{"formula": "(0001) Mn3Ge surface", "sg": "#194", "case": "slab thickness = 8.2 Å", "xc": "GGA-PBEsol", "net spin moment [Bohr magnetons per atom]": 1.25}
{"formula": "CoVSi", "sg": "#216", "case": "neutral Co-on-vanadium antisite (Co_V), 24 atoms per supercell, pure elements as reference", "xc": "GGA-PBE", "formation enthalpy [eV]": 2.30}
{"formula": "(001) pyrite-type CuS2 surface", "case": "slab thickness = 11.6 Å", "xc": "GGA-PBE", "mean nearest-neighbor separation [Å]": 2.166, "film thickness measured between the outermost atomic centers [Å]": 9.959, "shortest interatomic distance [Å]": 2.034}
{"formula": "CaCN2", "sg": "#166", "xc": "LAK", "computed smallest direct gap [eV]": 4.622}
{"formula": "β-GaAlO3", "xc": "SevenNet-l3i5 (machine-learned potential)", "V/N [Å³/atom]": 10.2}
{"formula": "(11-20) AlGaAsSb surface", "sg": "#156", "case": "slab thickness = 4.2 Å", "xc": "PBE+D3", "remark": "doubtful: it includes the strain energy of another functional's geometry", "surface energy γ [J m-2]": 0.57}
{"formula": "B2 AlCo", "xc": "GGA-PBE", "formation enthalpy [eV per atom]": -0.57, "measured": "formation enthalpy = -108 kJ/mol (give or take 0.03, by calorimetry, though another measurement gave -0.694 eV)"}
{"formula": "GeSb2Se4", "sg": "#160", "case": "substitutional S on the Se site (S_Se) (next to 3 Sb), site fraction 1/16", "xc": "rev-vdW-DF2", "substitution energy E_sub [eV]": -0.06}
{"formula": "CaFCl", "sg": "P4/nmm", "case": "O substituting for F, under +0.75% of biaxial strain in the (001) plane, 12.5% O", "xc": "LDA", "net spin magnetic moment per cell [μB]": 0.999, "max. atomic spin moment ms [μB]": 0.466}
{"formula": "(11-20) AlB2-type Al2Th surface", "case": "slab thickness = 4.4 Å", "xc": "r²SCAN", "mean nearest-neighbor separation [Å]": 2.789, "film thickness measured between the outermost atomic centers [Å]": 2.351, "shortest interatomic distance [Å]": 2.601}
{"formula": "CoMn", "sg": "#187", "xc": "GGA-PBEsol", "average DOS within approximately ±0.2 eV of the Fermi level [states/eV per atom]": 1.297, "average Fermi velocity [10⁵ m/s]": 3.180}
{"formula": "RuMgO3", "sg": "#161", "xc": "LDA", "average DOS within approximately ±0.4 eV of the Fermi level [states/eV per atom]": 0.817, "max. atomic spin moment ms [μB]": 0.000}
{"formula": "(001) MgNaAs surface", "sg": "#129", "case": "slab thickness = 7.2 Å", "xc": "GGA-PBE", "EA [eV]": 1.98}
{"formula": "(11-20) Ag surface", "sg": "#166", "case": "slab thickness = 5.7 Å", "xc": "SCC-DFTB (tight binding)", "average DOS within approximately ±0.2 eV of the Fermi level [states/eV per atom]": 0.338}
{"formula": "HgCdZn2S4", "sg": "#111", "xc": "GGA-PBEsol", "bulk modulus B [GPa]": 68}
{"formula": "Al8As7Sb", "sg": "#5", "case": "neutral Al monovacancy (V_Al) (site 2 of 4), 32 atoms per supercell", "xc": "LDA", "computed width of the largest electronic gap close to EF [eV]": 0.616, "computed gap between the highest occupied and lowest unoccupied levels [eV]": 0.000}
{"formula": "SnHf3Se2S6", "sg": "#12", "xc": "r²SCAN+rVV10", "formation enthalpy [eV per atom]": -1.44}
{"formula": "InGaAlBSb4", "sg": "Cm", "case": "(010) surface, 10.7 Å film", "xc": "PET-MAD-S 1.6 (machine-learned potential)", "surface energy γ [J m-2]": 0.42}
{"formula": "(010) NiPtW surface", "sg": "#44", "case": "slab thickness = 9.4 Å", "xc": "GGA-PBEsol", "E_vac − EF [eV]": 5.04}
{"formula": "GaScN2", "sg": "R3m", "case": "(11-20) surface, 9.9 Å film", "xc": "MACE-MPA-0 (machine-learned potential)", "surface energy γ [J m-2]": 1.20}
{"formula": "Si5C", "sg": "#187", "case": "substitutional Al on the Si site (Al_Si) (site 3 of 5), site fraction 1/30", "xc": "r²SCAN", "average DOS within approximately ±0.4 eV of the Fermi level [states/eV per atom]": 0.099}
{"formula": "NbWSe2Te2", "sg": "#156", "case": "substitutional Bi on the Nb site (Bi_Nb), site fraction 1/4", "xc": "optB88-vdW", "remark": "doubtful: it includes the strain energy of another functional's geometry", "substitution energy E_sub [eV]": 3.21}
{"formula": "InLa3C", "sg": "#221", "xc": "GGA-PBEsol", "average DOS within approximately ±0.4 eV of the Fermi level [states/eV per atom]": 0.749}
{"formula": "InGaSe2", "case": "neutral In-on-Ga antisite in a sheet, 48-atom cell, from the pure elements", "xc": "MACE-MPA-0 (machine-learned potential)", "formation enthalpy [eV]": 0.05}
{"formula": "AlCo2", "sg": "#164", "xc": "r²SCAN", "average DOS within approximately ±0.4 eV of the Fermi level [states/eV per atom]": 0.604, "spin polarization near the Fermi level [%]": -43.38, "max. atomic spin moment ms [μB]": 2.177}
{"formula": "(010) InScYN3 surface", "sg": "#44", "case": "slab thickness = 9.5 Å", "xc": "GGA-PBE", "surface energy γ [J m-2]": 0.87}
{"formula": "(001) orthorhombic ScLaO3 surface", "case": "slab thickness = 11.3 Å", "xc": "GGA-PBEsol", "EA [eV]": 1.95}
{"formula": "SnSi3C4", "sg": "#156", "xc": "GFN1-xTB (tight binding)", "computed width of the largest electronic gap close to EF [eV]": 1.831, "computed gap between the highest occupied and lowest unoccupied levels [eV]": 1.831}
{"formula": "TiSnSe4", "sg": "P-3m1", "case": "neutral Se vacancy (next to 3 Ti), 24-atom cell", "xc": "PBE+D3(BJ)", "average DOS within approximately ±0.4 eV of the Fermi level [states/eV per atom]": 0.386}
{"formula": "(110) zinc-blende AlSb surface", "case": "slab thickness = 4.4 Å", "xc": "r²SCAN", "surface energy γ [J m-2]": 0.54}
{"formula": "Rh", "case": "thin film exposing the (001) face, ca. 12 Å thick, outermost rhodium exchanged for cobalt", "xc": "GGA-PBE", "net spin moment [Bohr magnetons per atom]": 0.83}
{"formula": "Al2Cu3Pt5", "sg": "#12", "xc": "SevenNet-l3i5 (machine-learned potential)", "G_VRH [GPa]": 43.93, "polycrystalline Young's modulus (Hill) [GPa]": 122.2}